Computed values

| formula | space group | system | method | remark | result | lab value |
|---|---|---|---|---|---|---|
| monoclinic NbVB2 | P21/m, #11 | P21/m chemical order, 60% hetero-pairs | PET-OMat-S (machine-learned potential) | - | total energy with respect to the Amm2-ordered phase 18.93 meV per atom | - |
| Sr4Sb2O | I4mm | - | PBEsol | - | frequency of the lowest Γ-point optical mode (negative values denote imaginary frequencies) 65.84 cm⁻¹ | - |
| rhombohedral Rb2K2ZnP2 | R-3m, #166 | - | PBEsol | - | frequency of the lowest Γ-point optical mode (negative values denote imaginary frequencies) 45.77 cm⁻¹ | - |
| cubic Sr2BiTaO6 | Fm-3m, #225 | - | HSE06 | - | formation energy -2.50 eV atom⁻¹ | - |
| monoclinic Pb2MnWO6 | P21/c, #14 | - | TM | not the ground state | magnetization M 0.50 μB per atom | - |
| trigonal CaZnTeSO8 | P3m1, #156 | - | DD-r²SCANH | - | calculated Eg (direct) 6.076 eV | - |
| tetragonal ordered Mg0.25Cd0.75Se | P-4m2, #115 | - | revTPSS | - | calculated Eg (direct) 1.167 eV | - |
| trigonal HgS | P3m1, #156 | - | r2SCAN | - | cell volume per atom 26.1 Å^3/atom | HgS (F-43m): volume = 25.05 Å³/atom (diffraction) |
| GaAlSe3 | Cmc21 | +2% uniaxial strain along [001] | r²SCAN+D3(BJ) | - | distance from selenium to the furthest atom in its first coordination sphere 2.752 Å; average transverse strain -0.253 % | - |
| tetragonal InAg2Sb | P4/mmm, #123 | - | LDA | - | density of states N(E) averaged over approximately EF ± 0.2 eV 0.435 states/eV per atom; average electron speed at the Fermi level 9.170 10⁵ m/s | - |
| tetragonal TaCoNi2Al4 | P4/mmm, #123 | - | LAK | - | density of states N(E) averaged over approximately EF ± 0.2 eV 0.383 states/eV per atom; spin polarisation near the Fermi level -7.43 %; highest spin moment of any atom 1.575 μ_B | - |
| cubic Zr4Ir7Ge6 | Im-3m, #229 | - | PET-OMat-S (machine-learned potential) | - | GH 93.00 GPa; VRH-averaged elastic modulus E 240.5 GPa; elastic modulus C11 309.1 GPa; elastic modulus C12 136.1 GPa; elastic modulus C44 97.58 GPa; νH 0.293 | - |
| orthorhombic InAl2As3 | Imm2, #44 | - | GFN1-xTB (tight binding) | - | cell volume per atom 22.8 Å^3/atom | - |
| Zr3S5Se | R3 | - | GW (G₀W₀@r²SCAN) | - | calculated bandgap 1.78 eV | - |
| tetragonal VMnAl2 | P4/mmm, #123 | - | HSE06 | - | magnetization M 0.95 μB per atom | - |
| monoclinic SrMgO4 | C2, #5 | (100) biaxial strain, ε = +1.5% | HSE06 | - | calculated bandgap 4.82 eV | - |